rhombohedral Ba2NiB6O12 (R-3)
functional: PBE+U
cell length a: 7.118 Å
c-axis lattice parameter: 16.88 Å

orthorhombic Mo2ZrTiN4 (Pmm2)
functional: DFT (PBEsol)
density of states within about 0.2 eV of the Fermi energy: 0.517 states/eV per atom

B1 yttrium monosulphide
functional: DFT (PBE)
single-crystal elastic constant C44: 23.88 GPa
Poisson's ratio (Hill): 0.294
longitudinal sound speed in the polycrystalline material: 5.708 km s⁻¹
vt (polycrystal): 3.081 km s⁻¹
θD from the mean sound velocity: 370.9 K
expt.: C44 = 30 GPa, Poisson's ratio = 0.284 (single crystal, isotropic average of ultrasonic single-crystal elastic constants), longitudinal speed of sound = 5794 m/s (NaCl type, polycrystal), transverse speed of sound = 3.18 km/s (from the elastic constants, on a single crystal), Debye temperature = 370 K (from elastic constants, calculated from measured sound velocities, sound velocity)

orthorhombic NaAuSe (Cmme)
functional: rev-vdW-DF2
remark: doubtful: it includes the strain energy of another functional's geometry
enthalpy of formation: -0.39 eV/atom

zincblende indium monoarsenide (F-43m), under uniaxial strain of +2% in the [111] direction
functional: PET-MAD-S 1.6+D3(BJ) (machine-learned potential)
lowest zone-center optical phonon frequency (negative if imaginary): 206.0 cm⁻¹

dolomite CaMgC2O6 (R-3), -1.2% biaxial strain in the (0001) plane
functional: HSE06@PBE
calculated energy gap: 7.24 eV

monoclinic WTa3Si2Ge2 (Pm)
functional: rSCAN
remark: doubtful: it includes the strain energy of another functional's geometry
enthalpy of formation: -0.12 eV/atom

Al2AsBi (P-4m2), on the lattice of Al2AsSb
functional: SevenNet-0+D3(BJ) (machine-learned potential)
single-crystal elastic constant C44: 20.12 GPa
Poisson's ratio (Hill): 0.392
longitudinal sound speed in the polycrystalline material: 4.102 km s⁻¹
vt (polycrystal): 1.728 km s⁻¹
θD from the mean sound velocity: 197.4 K

tetragonal ordered RbCl0.8I0.2 (P4/mmm)
functional: GW (G0W0@PBEsol)
calculated energy gap: 6.20 eV

rhombohedral In5ScN6 (R3)
functional: GFN1-xTB (tight binding)
lowest zone-center optical phonon frequency (negative if imaginary): 54.18 cm⁻¹

Ge2ZrSiO6 (Pmm2)
functional: HSE06 hybrid DFT
calculated lowest direct bandgap: 3.390 eV

kotulskite (palladium monotelluride)
functional: vdW-DF-C09
density of states within about 0.2 eV of the Fermi energy: 0.495 states/eV per atom
Fermi velocity averaged over the Fermi surface: 5.918 10⁵ m/s

rhombohedral InAlO3 (R3c)
functional: DFT (PBEsol)
enthalpy of formation: -2.32 eV/atom

gamma-magnesium dihydride, relaxed from Pca21
functional: r2SCAN meta-GGA
energy relative to the Pbcn phase: 0.000 meV atom⁻¹

tetragonal hafnium(IV) oxide
functional: DFT (PBE)
total (electronic + ionic) dielectric constant: 124.5
expt.: HfO2 (phase not stated): static permittivity = 25 (298 K)

ZrMo2O8 (P-3m1), -0.75% biaxial strain in the (0001) plane
functional: DFT (PBEsol)
calculated energy gap: 2.81 eV

rhombohedral Ti3Mo3Co7 (R3m), -1.5% (11-20) biaxial strain
functional: DFT (PBE)
density of states within about 0.4 eV of the Fermi energy: 1.169 states/eV per atom

rhombohedral PbBi6Te10 (R-3m), -0.75% (0001) biaxial strain
functional: optB88-vdW
calculated energy gap: 0.22 eV

tetragonal strontium zirconium trioxide (P4mm)
functional: GW (G0W0@PBE)
calculated lowest direct bandgap: 5.350 eV

SrC2N2S2 (C2/c)
functional: DFT (PBEsol)
remark: doubtful
electron effective mass m*: 1.59 m_e

tetragonal LuAu2B2C (I4/mmm)
functional: DFT (PBEsol)
mass density: 12.51 g/cm3
nearest-neighbor distance averaged over all atoms: 1.945 Å
cell length a: 3.771 Å
c-axis lattice parameter: 11.25 Å
avg. NN distance at the Au site (4 neighbors): 2.326 Å

tetragonal HfNi2Si2 (I4/mmm), +3% (100) biaxial strain
functional: DFT (PBE)
density of states within about 0.2 eV of the Fermi energy: 0.567 states/eV per atom

monoclinic ordered Si2.5Ge0.5C2 (Cm), +0.8% (001) biaxial strain
functional: DFT (PBEsol)
average volume per atom: 12.1 Å3/atom

monoclinic Al5PAs3Sb (Cm)
functional: r2SCAN meta-GGA
avg. NN distance at the Al site (4 neighbors): 2.485 Å